DFT results

Task: estimate the DFT (PBEsol) result for α-quartz-type beryllium fluoride (under biaxial strain of +1.5% in the (0001) plane).
Answer: ΔE vs. the undeformed cell -0.059 meV/atom and average in-plane stress (σxx + σyy)/2 (tensile > 0) 0.674 GPa

Q: What does Stillinger-Weber (force field) give for trigonal Hg2SSe (P3m1) (under biaxial strain of -1.2% in the (0001) plane) (remark: without LO-TO splitting)?
A: The highest-frequency Γ mode without LO–TO splitting is 342 cm-1.

Q: What does DFT (PBE) give for tetragonal HfNi2Si2 (hafnium nickel silicide) (I4/mmm)?
A: The atomic volume is 13.6 A^3/atom.

Q: What does PET-OMAD-S (machine-learned potential) give for rhombohedral Hf2ZrNb2N5 (hafnium zirconium niobium nitride) (R3m) (uniaxial ε_[11-20] = +3.6%, ε⊥ = 0)?
A: The ΔE vs. the undeformed cell is 17.99 meV/atom and the uniaxial tensile stress (negative in compression) is 13.91 GPa.

Task: estimate the DFT (PBEsol) result for rhombohedral FNPbSr (R3m).
Answer: CBM effective mass 0.26 m_e

Q: What does WC give for cubic RbPbI3 (Pm-3m) (on the lattice of CsPbI3)?
A: The computed electronic band gap is 1.33 eV.

Q: What does r2SCAN+rVV10 give for monoclinic GeNiPdSi (Pm) (6 GPa)?
A: The D(E) averaged from about 0.4 eV below to about 0.4 eV above EF is 0.258 states/eV per atom.

Q: What does SevenNet-l3i5 (machine-learned potential) give for rhombohedral C3Si2Zn2 (R3m)?
A: The softest optical mode frequency at q = 0 (negative if unstable) is 64.15 cm-1.

Task: estimate the MACE-MPA-0 (machine-learned potential) result for orthorhombic CaMgHfGe2 (calcium magnesium hafnium germanide) (Cmmm) (under biaxial strain of +1% in the (001) plane).
Answer: ΔE vs. the undeformed cell 1.543 meV/atom and average in-plane stress (σxx + σyy)/2 (tensile > 0) 1.165 GPa

Q: What does PW91 give for SnSiO4 (C2) (remark: doubtful: it includes the strain energy of another functional's geometry)?
A: The ΔHf is -2.03 eV per atom.

Q: What does hybrid DFT (HSE06) give for monoclinic MoS3SeW (Pm)?
A: The computed smallest direct gap is 1.997 eV.

Q: What does MEAM (force field) give for Co2Ni2Al3 (R-3m) (+2.4% biaxial strain in the (0001) plane)?
A: The atomic volume is 13.1 A^3/atom.

Q: What does DFT (r2SCAN) give for MgSnO2 (P4mm) (remark: doubtful: it includes the strain energy of another functional's geometry)?
A: The ΔHf is -1.97 eV per atom.

Task: estimate the HSE06@PBE result for alpha-beryllium oxide (under biaxial strain of -1% in the (0001) plane).
Answer: computed smallest direct gap 9.681 eV
Measurements on unstrained BeO (wurtzite, P63mc) find a band gap of 10.6 eV.

Q: What does DFT (LDA) give for cubic Li2NaAs (lithium sodium arsenide) (Fm-3m)?
A: The CBM effective mass is 0.29 m_e.

Q: What does DFT (r2SCAN) give for monoclinic TiTaVSi6 (titanium tantalum vanadium silicide) (P2) (uniaxial strain ∥ [010]: +1%)?
A: The longest Ta–X distance (X = first-shell neighbor) is 2.722 Å and the average Poisson strain is -0.149 %.